Simulation summary

compound & symmetry & case & expt. & method & result \\
\hline
Ni4Pt3Co & C2/m, No. 12 & - & - & SevenNet-l3i5 (machine-learned potential) & formation enthalpy 0.0 eV per atom \\
Ni3Ti-type Pt3Ti & - & - & - & hybrid DFT (HSE06) & computed E_gap 0.0 eV \\
Ni4MoTi3 & R-3m, No. 166 & - & - & MACE-MPA-0 (machine-learned potential) & Voigt–Reuss–Hill shear modulus 31.79 GPa; VRH Young's modulus 89.53 GPa; elastic constant C11 217.6 GPa; elastic constant C12 149.3 GPa; elastic constant C13 118.5 GPa; elastic constant C33 251.4 GPa \\
Mg3Hg3Se5Te & P3m1 & - & - & DFT (r2SCAN) & elastic constant C44 13.06 GPa; VRH Poisson's ratio 0.360; speed of sound (longitudinal, polycrystalline) 3.417 km s⁻¹; transverse elastic wave velocity in the polycrystal 1.600 km s⁻¹; elastic Debye temperature θD 174.7 K \\
Cd3AsCl3 & Pm, No. 6 & - & - & DD-PBE0 & computed lowest direct band-gap energy E_dir 2.293 eV \\
KLaHfTiO6 & F-43m & - & - & DFT (r2SCAN) & volume per atom 13 Å3/atom \\
TiSnSSe3 & Pm, No. 6 & - & - & r2SCAN+rVV10 & average of the 6 shortest interatomic distances from the Sn site 2.677 Å \\
Co3PtGe2 & P-6m2, No. 187 & - & - & DFT (PBEsol) & formation enthalpy -0.1 eV per atom \\
ordered In0.25Al0.75S & P6_3mc, No. 186 & +3% equibiaxial strain in (0001), other strain components zero & - & N12-SX & computed lowest direct band-gap energy E_dir 2.855 eV \\
C4H9N7 & P2_1/m, No. 11 & under an applied pressure of 2 GPa & C4H9N7 (P21/m) at ambient pressure: volume = 9.42 Å³/atom (273 K, diffraction) & r2SCAN+D3(BJ) & volume per atom 8 Å3/atom \\
C14H4Te12 & P-1, No. 2 & in the C14H4Se12 lattice & - & DFT (LDA) & DOS within ~0.4 eV of EF 0.137 states/eV per atom \\
AlMn2Si & I4/mmm, No. 139 & ferromagnetic (110) planes stacked antiferromagnetically & - & DFT (PBEsol) & total magnetic moment per atom 0.0 Bohr magnetons per atom \\